First-principles data

- Sb2S3, 2D slab: PW91 ionization potential (IP) 5.97 eV
- Sn3SiGe5C9 (P31m), ε_biax = +1% in the (0001) plane: SevenNet-0 (machine-learned potential) E_strain 3.042 meV/atom, mean in-plane stress σ_∥ (positive = tensile) 3.564 GPa
- Ta2Nb3N5 (C2/m), at 12 GPa: r2SCAN unit-cell parameter a 10.31 Å, lattice parameter b 3.034 Å, length of lattice vector c 7.573 Å, density ρ 11.35 g/cm3, mean NN distance 2.135 Å, distance from nitrogen to the closest atom in its first coordination shell 2.061 Å
- Cu: r2SCAN mean atomic volume 11.5 Å³ per atom [lab value: volume 11.60 Å³/atom (diffraction)]
- Ti3Sb (Pm-3n): PBE DOS within ~0.2 eV of E_F 1.705 states/eV per atom
- YMnF6 (P42/mcm): PBE+U largest atomic spin magnetic moment 3.830 μ_B
- Cs2MoLiF6 (Fm-3m): HSE06 computed E_g 4.50 eV
- Sn2HfTiO6 (Amm2): SevenNet-l3i5 (machine-learned potential) mean atomic volume 14.0 Å³ per atom